Computed values

formula, symmetry, system, functional, remark, result, experimental value
Sr2Pd4As3Pb, "P-4m2, #115", -, DFT (LDA), doubtful: it includes the strain energy of another functional's geometry, formation enthalpy -0.70 eV per atom, -
Pd3SeS5, "R3, #146", "biaxial ε_∥ = +2%, (0001) plane", r2SCAN+D3(BJ), -, a-axis lattice constant 6.333 angstrom; length of lattice vector c 13.90 angstrom; crystal density 5.763 g/cm3; mean nearest-neighbour (NN) spacing 2.422 angstrom; shortest Se–neighbor distance in the first coordination shell 2.503 angstrom; maximum distance from Se to its first-shell neighbors 2.503 angstrom, -
C10H10O4S2, P-1, -, HSE06+D3, -, maximum distance from H to its first-shell neighbors 1.093 angstrom, -
ZnAl2O4 spinel, "Fd-3m, #227", "biaxial ε_∥ = +2.4%, (111) plane", PET-MAD-S 1.6 (machine-learned potential), -, average volume per atom 9.8 Å3/atom, unstrained ZnAl2O4 (Fd-3m): volume 9.44 Å³/atom (diffraction)
Rb2KNF6, "Fm-3m, #225", -, DFT (PBEsol), -, ε(0) 47.7, -
VS2, "Pa-3, #205", -, PBEsol+SOC, doubtful: it includes the strain energy of another functional's geometry, energy relative to the 1T phase 281.7 meV per atom, -
Sn2SeTe, -, "two-dimensional (2D) nanosheet, in-plane strain: +1.2%, biaxial", DFT (PBEsol), doubtful: the gap is so narrow that the bands may be inverted, average electron effective mass 0.10 m₀, -
C16H22O8, "P-1, #2", at a pressure of 1 GPa, GAM, -, calculated E_g 2.67 eV, -
CuFeCl3Br, "P1, #1", -, PET-OMat-S (machine-learned potential), -, Hill shear modulus 4.63 GPa; modulus of elasticity (Hill average) 11.03 GPa; ν_H 0.191; longitudinal wave velocity of the polycrystalline aggregate 2.042 km/s; S-wave velocity of the polycrystalline material 1.262 km/s; θ_D^el 134.7 K, -
Ni2Se3, "P21/m, #11", -, MACE-MPA-0 (machine-learned potential), without LO-TO splitting, ω_max(Γ) 208 cm⁻¹, -
Zr4RuAu, "P4/mmm, #123", -, PET-OMat-S (machine-learned potential), -, average volume per atom 20.2 Å3/atom, -
In2Sb2B3N7, "Imm2, #44", -, DFT (PBEsol), -, N(E) within ~0.4 eV of E_F 0.146 states/eV per atom, -
ScZn2SbO6, R3, -, HSE12s, -, calculated E_g 4.81 eV, -
Ag5Li3, P4/mmm, at 9 GPa, MN15-L, -, N(E) within ~0.2 eV of E_F 0.315 states/eV per atom, -
Cd2ZnC10N4O8H14Cl4, "P-1, #2", -, DFT (r2SCAN), doubtful, hole effective mass m_h* harmonically averaged over directions 3.080 m₀, -
K2TaNbO6, "Imm2, #44", -, DFT (r2SCAN), -, average volume per atom 12.9 Å3/atom, -
Hf6CoSe2, P-62m, +1.6% uniaxial strain along [1-100], PBEsol+DMFT, -, calculated E_g 0.00 eV, -
V3Mn4Ge, R-3m, -, DFT (r2SCAN), doubtful, net magnetic moment μ 0.64 μB per atom, -
SrLaGa8, "C2/m, #12", "biaxial ε_∥ = +1%, (001) plane", DFT (r2SCAN), -, average volume per atom 20.9 Å3/atom, -
TiPdGe, "P-62m, #189", "+2% [1-100] uniaxial strain, lateral dimensions fixed", hybrid DFT (HSE06), -, calculated E_g 0.00 eV, -
InAl2GaP3Sb, Pm, -, hybrid DFT (HSE06), -, average volume per atom 23.7 Å3/atom, -
TiMoCN, "P4/mmm, #123", -, DFT (r2SCAN), -, formation enthalpy -0.77 eV per atom, -
TiCuAgF8, P3m1, at 12 GPa, DFT (PBEsol), doubtful, average volume per atom 11.5 Å3/atom, -
Ni7Ge, "P-6m2, #187", "biaxial ε_∥ = +3.6%, (0001) plane", DFT (LDA), -, N(E) within ~0.2 eV of E_F 1.645 states/eV per atom; spin polarisation in the vicinity of the Fermi level -57.05 %; largest local magnetic moment (spin contribution) 0.558 μ_B, -
KBe2BO3F2, "R32, #155", initial space group R32, SevenNet-l3i5+D3(BJ) (machine-learned potential), -, formation enthalpy -2.88 eV per atom, -
Ba4Si2N4Br2ICl, P1, -, DFT (LDA), -, average electron effective mass 0.41 m₀, -
Mn5Si2Al, "I4/mmm, #139", -, rVV10, -, bulk elastic modulus 206 GPa, -
In2ZnSiO4, "C2/m, #12", "+4.5% biaxial strain parallel to (001), zero out-of-plane strain", DFT (r2SCAN), -, mean nearest-neighbour (NN) spacing 1.987 angstrom; shortest In–neighbor distance in the first coordination shell 2.293 angstrom; maximum distance from In to its first-shell neighbors 2.485 angstrom, -
C18H16O4S2, "P21/c, #14", at a pressure of 4 GPa, HSE06+D3, -, maximum distance from O to its first-shell neighbors 1.416 angstrom; relative change in volume ΔV/V_0 -17.48 %, -
Mn2Sn, P-62m, spins alternating (0001) planes, vdW-DF-cx, -, net magnetic moment μ 0.06 μB per atom, Mn2Sn (P63/mmc): saturation moment per atom 0.9 μB
C2N2O6S2, "C2/c, #15", at a pressure of 6 GPa, rVV10, -, average volume per atom 10.7 Å3/atom, -
Mg2AuInS4, "I-42m, #121", "biaxial ε_∥ = +3%, (001) plane", hybrid DFT (HSE06), doubtful, hole effective mass m_h* harmonically averaged over directions 2.794 m₀, -